Calculated properties

r²SCAN+rVV10 run on Zn₂TiTe₄ [P3] finished: calculated energy band gap = 0.00 eV
hybrid DFT (HSE06) run on MnTe [F-43m] finished: calculated energy band gap = 2.79 eV [expt.: MnTe (zincblende, F-43m): band gap = 3.2 eV (film)]
DD-RSH-CAM run on AlPO₄ [P2₁] finished: calculated energy band gap = 9.06 eV [expt.: AlPO4 (phase not stated): optical gap = 8.1 eV]
r²SCAN+rVV10 run on PtGa₂SiS₆ [P-1] finished: calculated energy band gap = 0.98 eV
DFT (r2SCAN) run on VWNi₂ [R-3m] finished: calculated energy band gap = 0.00 eV
G0W0 with spin-orbit coupling run on BaZrSe₃ [Pnma] finished: calculated energy band gap = 1.19 eV
hybrid DFT (HSE06) run on BiSbS₃ [R3m] finished: calculated energy band gap = 1.04 eV
r²SCAN+rVV10 run on CuPt-ordered In₂SbAs finished: calculated energy band gap = 0.00 eV [expt.: InAs0.50Sb0.50 (alloy, zinc blende, F-43m): band gap = 0.11 eV (film, 5 K, magneto-infrared transmission)]
DD-r²SCANH with spin-orbit coupling run on ZnAl₂Se₄ [I4₁22] finished: calculated energy band gap = 3.64 eV [expt.: ZnAl2Se4 (I-4): band gap = 3.52 eV (13 K, optical energy gap)]
hybrid DFT (HSE06) run on Fr₂SbH [I4mm] finished: calculated energy band gap = 1.25 eV
DFT (r2SCAN) run on NbV₂C₂ [R-3m] finished: calculated energy band gap = 0.00 eV
r²SCAN+U run on Mn₂SiO₄ [I-42d] finished: calculated energy band gap = 3.03 eV
DD-r²SCANH with spin-orbit coupling run on Bi2O3 [P63mc] finished: calculated energy band gap = 2.60 eV [expt.: Bi2O3 (P21/c): band gap = 2.8 eV (approximate)]
DFT (r2SCAN) run on Gd2MoO5 [C2/m] finished: calculated energy band gap = 0.42 eV
hybrid DFT (HSE06) run on SrMg₂Se₄ [Immm] finished: calculated energy band gap = 2.09 eV
DFT (r2SCAN) run on AgCuPdO2 [P2] finished: calculated energy band gap = 0.11 eV